Calculated properties

HfTiFe$_4$ (F$\bar{4}$3m) was studied in GAM (remark: doubtful), where its lowest ω$_{opt}$(Γ) (< 0 if imaginary) equals 155.3 cm-1. Cu$_2$AlBS$_4$ (I$\bar{4}$) (-0.8% equibiaxial strain in (001)) was studied in HSE06, where its lowest ω$_{opt}$(Γ) (< 0 if imaginary) equals 87.74 cm-1. Pt$_3$IrSi$_2$ (P$\bar{4}$m2) was studied in HSE06, where its lowest ω$_{opt}$(Γ) (< 0 if imaginary) equals 95.79 cm-1. Within HSE06, Ba3CuN2O (P4/mmm) is found to have a lowest ω$_{opt}$(Γ) (< 0 if imaginary) of 63.17 cm-1. Within PET-OMat-S (machine-learned potential), Ta4NiIr7 (C2/m) (+2% biaxial strain in the (001) plane) is found to have a lowest ω$_{opt}$(Γ) (< 0 if imaginary) of 47.70 cm-1. Within PBEsol, Au$_2$HgGeS$_2$Te$_2$ (Fmm2) is found to have a lowest ω$_{opt}$(Γ) (< 0 if imaginary) of -27.12 cm-1. Within SevenNet-0 (machine-learned potential), TiNbMo (Imma) is found to have a lowest ω$_{opt}$(Γ) (< 0 if imaginary) of 29.92 cm-1. GaAl2P2Sb (P3m1) was studied in PET-MAD-S 1.6 (machine-learned potential), where its lowest ω$_{opt}$(Γ) (< 0 if imaginary) equals 62.87 cm-1, its average κ$_L$ at 300 K equals 29.71 W/(m K), its lattice contribution to the thermal conductivity normal to the c axis at 300 K equals 35.77 W/(m K), its c-axis lattice thermal conductivity at 300 K equals 17.59 W/(m K) and its isotopically pure lattice thermal conductivity κ$_{pure}$ at 300 K, averaged over x, y and z equals 30.17 W/(m K). Within PET-OMat-S (machine-learned potential), B$_4$P$_2$AsSb (Amm2) is found to have a lowest ω$_{opt}$(Γ) (< 0 if imaginary) of 116.3 cm-1, an average κ$_L$ at 300 K of 169.8 W/(m K) and an isotopically pure lattice thermal conductivity κ$_{pure}$ at 300 K, averaged over x, y and z of 196.2 W/(m K). Within r2SCAN, SrCaBi2O6 (R3) (-0.75% biaxial strain in the (10-10) plane) is found to have a lowest ω$_{opt}$(Γ) (< 0 if imaginary) of 87.57 cm-1, a direction-averaged optical dielectric constant of 4.580 and a n$_∞$ (orientational average) of 2.140. Within LDA, AuAgCl6 (R-3) (-1% biaxial strain in the (0001) plane) is found to have a lowest ω$_{opt}$(Γ) (< 0 if imaginary) of 52.72 cm-1. Within PBEsol, Nb2O5 (C2/m) (+3% uniaxial strain along [001]) is found to have a lowest ω$_{opt}$(Γ) (< 0 if imaginary) of 85.45 cm-1, a direction-averaged optical dielectric constant of 4.208 and a n$_∞$ (orientational average) of 2.051. Experimentally, unstrained Nb2O5 (B, C2/c) has a refractive index of 2.64 (at 632.8 nm). Cd$_3$ZnSe$_4$ (I$\bar{4}$2m) was studied in LDA, where its lowest ω$_{opt}$(Γ) (< 0 if imaginary) equals 45.26 cm-1. Within PBEsol, BaSeWO$_6$ (P3) is found to have a lowest ω$_{opt}$(Γ) (< 0 if imaginary) of 71.59 cm-1, a direction-averaged optical dielectric constant of 3.909, a n$_∞$ (orientational average) of 1.977 and a birefringence Δn (n$_e$ − n$_o$) of -0.333. RbBaHgBi (F-43m) was studied in r2SCAN, where its lowest ω$_{opt}$(Γ) (< 0 if imaginary) equals 36.12 cm-1, its average κ$_L$ at 300 K equals 0.428 W/(m K) and its isotopically pure lattice thermal conductivity κ$_{pure}$ at 300 K, averaged over x, y and z equals 0.428 W/(m K). Within PBEsol, BaSe$_3$ (P$\bar{4}$2$_1$m) is found to have a lowest ω$_{opt}$(Γ) (< 0 if imaginary) of 59.25 cm-1, an average κ$_L$ at 300 K of 1.142 W/(m K), a lattice contribution to the thermal conductivity normal to the c axis at 300 K of 1.137 W/(m K), a c-axis lattice thermal conductivity at 300 K of 1.151 W/(m K) and an isotopically pure lattice thermal conductivity κ$_{pure}$ at 300 K, averaged over x, y and z of 1.149 W/(m K). In the lab, BaSe3 (P-421m) shows a thermal conductivity of 1.07 W/(m K) (polycrystal, 295 K, total thermal conductivity of a semiconductor).